At the r²SCAN level, Ba2NiAs2 (space group Ccce, no. 68) shows a heat of formation of -1.0 eV per atom.
At the r²SCAN level, Y2SiI2 (space group P-3m1) shows a heat of formation of -1.4 eV per atom.
According to r2SCAN+U+rVV10, MnSnVO6 (space group P21) has a heat of formation of -2.1 eV per atom.
At the r2SCAN0 level, Li2BeCl4 (space group Fd-3m) shows a heat of formation of -1.9 eV per atom. Experimentally, Li2BeCl4 (phase not stated) has a formation enthalpy of -1320 kJ/mol, or -1.9544 eV/atom (298 K).
At the r2SCAN+rVV10 level, ScPtAs (space group Pnma, no. 62) shows a heat of formation of -1.2 eV per atom.
According to r²SCAN, MnCoB (space group Pnma, no. 62) has a heat of formation of -0.3 eV per atom.
According to r²SCAN, NbGe3 (space group P2_1/c, no. 14) has a heat of formation of -0.2 eV per atom.
At the r2SCAN+U+rVV10 level, FeGeF7 (space group P2_1/c, no. 14) shows a heat of formation of -2.6 eV per atom.
At the r²SCAN level, GeSe2S (space group Pna2_1, no. 33) shows a heat of formation of -0.2 eV per atom.
According to r²SCAN, Ti4Mn3Fe (space group Im-3m, no. 229) has a heat of formation of -0.1 eV per atom.
According to r²SCAN, Mn2Al3 (space group P4_132, no. 213) has a heat of formation of -0.2 eV per atom. As measured, Mn2Al3 (phase not stated) has a formation enthalpy of -15.3 kcal/mol (298 K).
According to r²SCAN, Zr3Al2 (space group P4_2/mnm, no. 136) has a heat of formation of -0.4 eV per atom. In experiments on Zr3Al2 (P42/mnm), the formation enthalpy is -245 kJ/mol (tetragonal Al2Zr3 type (tP20), 298 K, solution calorimetry in liquid Al).
At the PBEsol level, Ti2PdIn (space group I4/mmm, no. 139) shows a heat of formation of -0.4 eV per atom.
At the r2SCAN+rVV10 level, MgSnSb2 (space group Pna2_1, no. 33) shows a heat of formation of -0.2 eV per atom.
At the r2SCAN+U+rVV10 level, FeScSb2O6 (space group P2_1/c, no. 14) shows a heat of formation of -2.1 eV per atom.
According to r²SCAN, MgRu5 (space group C2/m) (no spin) has a heat of formation of 0.0 eV per atom.
At the r2SCAN+U+rVV10 level, Bi2FeO5 (space group P4/nmm, no. 129) shows a heat of formation of -1.2 eV per atom.
According to r2SCAN+rVV10, ErYSeO6 (space group P312, no. 149) has a heat of formation of -2.5 eV per atom.
According to r2SCAN+rVV10, Lu2HgSiO6 (space group P2_1/c, no. 14) has a heat of formation of -2.9 eV per atom.
According to r2SCAN+rVV10, SbAs (space group Pmna, no. 53) has a heat of formation of 0.0 eV per atom.
According to r²SCAN, MgScSbO5 (space group Cmc2_1, no. 36) has a heat of formation of -2.6 eV per atom.
According to r²SCAN, K3Na(SeS)(CO3) (space group P1, no. 1) has a heat of formation of -1.6 eV per atom.
At the r2SCAN+rVV10 level, Ge5OSe4 (space group P-3, no. 147) shows a heat of formation of -0.4 eV per atom.
According to HSE06, La4CuO7 (space group C2/m, no. 12) has a heat of formation of -3.1 eV per atom.